First-principles data

tetragonal Ba2O6RuTi in P4/mmm, (100) plane strained biaxially by +1%
functional: rSCAN
calculated energy gap: 0.00 eV

WMoS4 in P-6m2, at 1.5 GPa
functional: GW (G0W0 from PBE)
calculated energy gap: 1.16 eV
lab value: WMoS4 (alloy, P63/mmc) at ambient pressure: band gap = 1.4 eV (photoluminescence at ambient conditions)

monoclinic AsBi2Ga2In in Cm, cell parameters taken from InAl2AsBi2
functional: PBE
calculated energy gap: 0.00 eV

Ru4GeSi3 in R3, +0.75% uniaxial strain along [0001]
functional: HSE06@PBE
remark: doubtful: the step to a band edge, which was taken from another method's bands, may not hold here
calculated energy gap: 0.26 eV

cubic perovskite lead metastannate
functional: PBE0@PBE
calculated energy gap: 3.36 eV
lab value: PbSnO3 (Fd-3m): band gap = 2.8 eV (powder, UV-vis diffuse reflectance)

NaLi5P2 in P3m1
functional: HSE06@PBE
calculated energy gap: 1.58 eV

monoclinic ordered Si0.5Ge2.5N4 in Pm
functional: optB86b-vdW
calculated energy gap: 2.16 eV

rhombohedral Ni4S5Sb3 in R3
functional: PBEsol
calculated energy gap: 0.00 eV

hexagonal tungsten disulphide (WS2) in P6_3/mmc, (0001) plane strained biaxially by -1.5%
functional: PBEsol
calculated energy gap: 0.86 eV
lab value: unstrained WS2 (P63/mmc): band gap = 1.35 eV (indirect, bulk)

trigonal ordered Ga0.5Al0.5N in P3m1
functional: HSE06@PBE
calculated energy gap: 4.10 eV

delafossite CuInO2 in R-3m, +1.6% biaxial strain in the (11-20) plane
functional: r²SCAN
calculated energy gap: 0.52 eV

monoclinic GeN8Si2Sn2Zr in Pm, uniaxial [001] strain of -3%
functional: LDA
calculated energy gap: 1.57 eV